* Ti4AgGa7Al4 (Immm, No. 71): r2SCAN mass per unit volume 6.06 g cm⁻³, E_compound − E_competing phases 32 meV atom⁻¹, cohesive energy 3.87 eV atom⁻¹, electronic DOS g(E_F) 0.35 per eV per atom
* SrAl3 (P63/mmc, No. 194): r2SCAN shear elastic modulus 36 GPa, Young's modulus (Y) 89 GPa
* SrLaNiTaO6 (Pc, No. 7): r2SCAN+U magnetization M 0.00 μB per atom
* Li2Ag6Ru3IrO12 (P312): r2SCAN maximum atomic magnetic moment μ_max 1.29 μB, magnetisation μ_0M 0.28 T, Fermi-level spin polarization magnitude 100 %, ferromagnetic stabilization energy relative to the lowest competing magnetic order 7.3 meV per magnetic atom
* Ba4PbO6 (R-3c, No. 167): r2SCAN mean atomic volume 18.7 Å3/atom
* La3IrO7 (Cmcm), (101) surface: the study of adsorption in HSE06+D4 (starting from r2SCAN's structures) CO adsorption energy (HSE06+D4) -2.23 eV
* Cs2AgTaTeS3 (Cc, No. 9): HSE06 theoretical E_g^dir 3.12 eV, theoretical band gap with SOC 2.84 eV
* Ni9Pt (P4/m, No. 83): r2SCAN mass per unit volume 10.84 g cm⁻³, E_compound − E_competing phases 8 meV atom⁻¹, cohesive energy 4.78 eV atom⁻¹, electronic DOS g(E_F) 1.19 per eV per atom
* NiCu4Ge (P-3m1, No. 164): r2SCAN mean atomic volume 11.8 Å3/atom
* W4SeS7 (P63mc): r2SCAN mass per unit volume 7.39 g cm⁻³, E_compound − E_competing phases 1 meV atom⁻¹, cohesive energy 5.45 eV atom⁻¹
* HfGa2 (I41/amd, No. 141): r2SCAN mean atomic volume 17.1 Å3/atom; vs lab value: volume = 17.36 Å³/atom (diffraction)
* CuNbSe2 (Pnma, No. 62), no spin: r2SCAN+rVV10 formation energy from the elements -0.70 eV atom⁻¹
* V5GaC2(015) slab (Immm, No. 71): r2SCAN E_vac − E_F 3.82 eV
* La3GaC(101) slab (Pnma, No. 62): PBEsol surface formation energy 0.81 J m⁻²
* KNiV3O9 (P-6c2, No. 188): PBEsol mean atomic volume 15.3 Å3/atom
* Co3SnBi (Pnma): r2SCAN+rVV10 magnetization M 0.80 μB per atom